r2SCAN+rVV10 run on hexagonal NbHTe2 [P6_3/mmc, No. 194] finished: calculated minimum direct band gap = 1.74 eV, calculated Eg^SOC = 1.18 eV
r2SCAN run on orthorhombic In4Sb2O9 [Pbam, No. 55] finished: volumetric mass density = 6.12 g cm⁻³, energy relative to competing phases = 69 meV atom⁻¹, atomisation energy per atom = 4.32 eV/atom
r2SCAN+rVV10, averaged at 300 K run on rhombohedral tristrontium aluminate [R-3m, No. 166] finished: average effective mass of holes = 2.07 m0
r2SCAN run on spinel MgRh2O4 [Fd-3m, No. 227] finished: rigidity modulus = 58 GPa, modulus of elasticity = 157 GPa
r2SCAN run on hexagonal tricalcium silicate [P6_3mc, No. 186] finished: compression modulus = 105 GPa
r2SCAN run on orthorhombic NdZrIr(001) surface [Pnma, No. 62] finished: γ_surf = 1.24 J/m^2
r2SCAN run on orthorhombic gadolinium nickelate (remark: the magnetic order is undecided) finished: max. atomic moment = 6.86 Bohr magnetons, saturation magnetization = 1.74 T, magnitude of the spin polarization at the Fermi level = 100 %, energy of the lowest non-ferromagnetic order relative to the ferromagnetic state = 1 meV per magnetic atom; vs experiment: saturation moment per atom 1.5 μB (powder, in a saturating field, 2 K, magnetization to 14 T)
HSE06 run on orthorhombic KBaNbS4 [Pnma, No. 62] finished: calculated minimum direct band gap = 2.97 eV, calculated Eg^SOC = 2.97 eV
HSE06, as a correction to r2SCAN+rVV10 run on Ga4SnSb2Se [I-42m], (102) surface finished: HSE06 ionisation potential (IP) = 4.81 eV, HSE06 electron affinity = 4.01 eV
r2SCAN run on orthorhombic BaMnS2 [Pnma, No. 62] finished: compression modulus = 48 GPa
an estimate of Ce³⁺'s light (r2SCAN+U ΔSCF and a learned potential's force constants, scaled to measurement) run on triclinic sodium gadolinium fluoride [P1, No. 1] finished: estimated photon energy of 5d → 4f emission from trivalent cerium = 4.79 eV
r2SCAN run on Ag2CdZn [P4/mmm] finished: rigidity modulus = 30 GPa, modulus of elasticity = 82 GPa
r2SCAN run on monoclinic Cu10Cd3Zn2Sn5S20 [C2, No. 5] finished: total magnetic moment per atom = 0.00 Bohr magnetons per atom
r2SCAN run on orthorhombic Y3Se2(001) surface [Pnma, No. 62] finished: vacuum work function = 3.01 eV
r2SCAN+rVV10 run on rhombohedral Cs4MgBr6 [R-3c, No. 167] finished: rigidity modulus = 9 GPa, modulus of elasticity = 22 GPa
r2SCAN run on tetragonal HfTe4(110) surface [P4/mcc, No. 124] finished: vacuum work function = 4.54 eV
a search for hops corrected in HSE06 (with a learned potential, which alone relaxed some or all structures) run on monoclinic GdTa3O9 [P2_1/m, No. 11] finished: 3D migration barrier of interstitial H (HSE06) = 2.186 eV
PBEsol run on tetragonal NbSiSb [P4/nmm, No. 129] finished: volumetric mass density = 7.51 g cm⁻³, energy relative to competing phases = -26 meV atom⁻¹, D(EF) = 0.17 per eV per atom
r2SCAN run on Ti3B2 [P4/mbm], (111) surface finished: γ_surf = 2.79 J/m^2
HSE06 with spin-orbit coupling where it matters, over all directions run on Zn2TiO4 [P4322] finished: electron band mass = 1.79 m0
r2SCAN+U ΔSCF, scaled to measurement run on tetragonal Sr3Zr2O7 [I4/mmm, No. 139] finished: est. first 4f-to-5d transition energy of Ce(III) in absorption = 3.30 eV
HSE06 run on CsLiCdTe2 [I-4m2] finished: calculated minimum direct band gap = 2.38 eV, calculated Eg^SOC = 2.10 eV, volumetric mass density = 4.87 g cm⁻³, energy relative to competing phases = -38 meV atom⁻¹
r2SCAN run on orthorhombic Sc5Ge4 [Pnma, No. 62] finished: volumetric mass density = 4.80 g cm⁻³, energy relative to competing phases = -6 meV atom⁻¹, atomisation energy per atom = 4.89 eV/atom, D(EF) = 0.45 per eV per atom
r2SCAN+rVV10 run on tetragonal SrCu2O2 [I4_1/amd, No. 141] finished: ΔEf = -1.55 eV/atom
r2SCAN+U run on monoclinic LaWBO6 [P2_1, No. 4] finished: V/N = 12.8 A^3/atom
r2SCAN run on ZrPd2Al5 [I4/mmm], (112) surface finished: γ_surf = 1.74 J/m^2
r2SCAN run on hexagonal ZnZr4N3(10-10) surface [P6_3/mmc, No. 194] finished: γ_surf = 1.64 J/m^2
r2SCAN run on orthorhombic rhodium silicide [Pnma, No. 62] (remark: metallic, and in good metals electrons carry most of the heat) finished: Debye-averaged speed of sound = 4.01 km s⁻¹, longitudinal sound velocity along the fastest direction = 7.48 km s⁻¹, minimum sound velocity over all directions = 2.83 km s⁻¹, longitudinal acoustic impedance of the polycrystalline aggregate = 52.9 MRayl, Cahill's glass limit of the phonon thermal conductivity at 300 K = 1.13 W m-1 K-1
r2SCAN run on monoclinic MgHf4N5 [C2/m, No. 12] finished: V/N = 11.3 A^3/atom
RPBE against the same mixture relaxed again run on tetragonal MgTiRh [P4/nmm, No. 129], compare: mixture finished: RPBE reaction energy for formation from the competing phases = -12 meV atom⁻¹
r2SCAN run on orthorhombic Ta8Pd40Au16Si [Pmmm, No. 47], treated as non-magnetic finished: volumetric mass density = 14.30 g cm⁻³, atomisation energy per atom = 4.71 eV/atom, D(EF) = 0.431 per eV per atom
r2SCAN run on tetragonal Y2IrGa8 [P4/mmm, No. 123] finished: ΔEf = -0.58 eV/atom